DFT results

r2SCAN meta-GGA run on monoclinic Mg2Hg2RhNi (C2, #5) finished: calculated band gap = 0.00 eV
r2SCAN meta-GGA run on tetragonal Au4Ni3 (I4/mmm, #139) finished: net magnetic moment μ = 0.19 μ_B/atom
SCAN+rVV10 run on monoclinic ordered Rb0.5Cs0.25K0.25AgSe (C2/m, #12) finished: volume per atom = 29.2 Å^3/atom
r2SCAN meta-GGA run on hexagonal CdHOBr (P63mc, #186), (0001) biaxial strain, ε∥ = +4.5%, ε⊥ = 0 (remark: without LO-TO splitting) finished: highest optical phonon frequency at Γ = 3716 cm-1
r2SCAN meta-GGA run on tetragonal Al2GeS (I-42d, #122), -1% isotropic strain within the (110) plane finished: calculated band gap = 1.45 eV
HISS run on tetragonal CaWO4 (I41/a, #88), sheared by +2.25% between the [110] and [001] axes finished: lowest zone-center optical phonon frequency (negative if imaginary) = 85.30 cm-1
vdW-DF2 run on trigonal BaSrZn2SiGa (P3m1, #156) finished: volume per atom = 28.8 Å^3/atom
GGA-PBEsol run on YAl2 (P6/mmm), -2% biaxial strain in the (0001) plane finished: lowest zone-center optical phonon frequency (negative if imaginary) = 146.9 cm-1
HSE06 hybrid DFT run on Ca2Ga2Al2Se7S (Pm) finished: formation energy per atom = -1.21 eV atom⁻¹
r2SCAN meta-GGA run on tetragonal ordered KNaS0.5Te0.5 (P4mm, #99) (remark: doubtful) finished: mh* (harmonic average over directions) = 0.894 m₀
AM05 run on tetragonal TiAgCu (I4mm, #107), constrained to the ZrAgCu lattice finished: electronic DOS in a window of about ±0.2 eV centered on the Fermi energy = 0.764 states/eV per atom, ⟨vF⟩ = 2.073 10⁵ m/s, spin polarization near the Fermi level = 4.68 %, highest spin moment of any atom = 0.320 μ_B
PET-MAD-S 1.6 (machine-learned potential) run on NiAs-type TiSe, -2% isotropic strain within the (11-20) plane finished: volume per atom = 16.9 Å^3/atom; vs experiment: unstrained TiSe (P63/mmc): volume 17.06 Å³/atom (diffraction)
HSEsol+SOC run on monoclinic RuAl7 (P2/m, #10) finished: volume per atom = 15.1 Å^3/atom
r2SCAN meta-GGA run on TiHg (P4/nmm) (remark: without LO-TO splitting) finished: highest optical phonon frequency at Γ = 252 cm-1
DFT-LDA run on K2H2S (I4/mmm) finished: formation energy per atom = -0.76 eV atom⁻¹
r2SCAN meta-GGA run on monoclinic ordered CaSe0.2S0.6Te0.2 (Cm, #8) finished: formation energy per atom = -2.29 eV atom⁻¹
BEEF-vdW run on cubic Pt2CuIn (Fm-3m, #225) finished: volume per atom = 16.3 Å^3/atom
GGA-PBEsol run on trigonal NaSrRhF6 (P312, #149) (remark: without LO-TO splitting) finished: highest optical phonon frequency at Γ = 534 cm-1
r2SCAN meta-GGA run on monoclinic YSc5N4 (C2/m, #12) finished: formation energy per atom = -1.70 eV atom⁻¹
r2SCAN meta-GGA run on tetragonal AgCuGa2Se4 (I-42m, #121), constrained to the AgCuAl2Se4 lattice finished: average nearest-neighbor distance ⟨dNN⟩ = 2.434 Å, average distance from the Ga site to its 4 nearest neighbors = 2.440 Å
SevenNet-0 (machine-learned potential) run on trigonal ordered Sr0.5Ca0.5AuAl (P-3m1, #164) (remark: without LO-TO splitting) finished: highest optical phonon frequency at Γ = 239 cm-1
r2SCAN meta-GGA run on cubic V6PtMg (Pm-3, #200) finished: volume per atom = 14.0 Å^3/atom
SevenNet-0 (machine-learned potential) run on monoclinic BaCaNi (P21/m, #11), uniaxial strain ∥ [100]: +2%, transverse dimensions constant (remark: doubtful: it relaxed to a cell whose proportions differ from the given one's by over 8%) finished: lowest zone-center optical phonon frequency (negative if imaginary) = -80.96 cm-1
HSE06 hybrid DFT run on tetragonal Sr2BiBr2 (I4/mmm, #139) (remark: without LO-TO splitting) finished: highest optical phonon frequency at Γ = 169 cm-1
DFT-LDA run on La2Ir3Ge (R-3m) finished: electronic DOS in a window of about ±0.2 eV centered on the Fermi energy = 0.598 states/eV per atom
GGA-PBEsol run on Zn3MoN4 (Pmn21) (remark: without LO-TO splitting) finished: highest optical phonon frequency at Γ = 836 cm-1
TM run on CuAu-type NiPt finished: volume per atom = 12.9 Å^3/atom
PET-OMAD-S (machine-learned potential) run on tetragonal CdPb4SSe4 (I-4m2, #119), constrained to the CdHg4SSe4 lattice (remark: without LO-TO splitting) finished: highest optical phonon frequency at Γ = 286 cm-1
GGA-PBEsol run on TaNiGa (I4mm) finished: direction-averaged resistivity scaling figure of merit (ρ0λ) = 10.64 10⁻¹⁶ Ω m², product of resistivity and electron mean free path in the ab plane = 10.61 10⁻¹⁶ Ω m², ρλ along the c-axis = 10.71 10⁻¹⁶ Ω m², ν (Hill average) = 0.323, longitudinal sound velocity vl (polycrystalline) = 4.918 km/s, transverse wave speed cT in a polycrystalline solid = 2.515 km/s
r²SCAN+SOC run on Cu2ZnSnSeTe3 (Cm), +2% biaxial strain in the (001) plane finished: electronic DOS in a window of about ±0.2 eV centered on the Fermi energy = 0.052 states/eV per atom
r²SCAN+D4 run on orthorhombic Na3Sr3Zn3BiAs2 (Imm2, #44) finished: volume per atom = 26.2 Å^3/atom
r²SCAN+D3(BJ) run on monoclinic NbS2 (C2/m, #12) finished: electronic DOS in a window of about ±0.4 eV centered on the Fermi energy = 0.518 states/eV per atom, maximum zone-centre vibrational frequency of the computational cell = 402.7 cm-1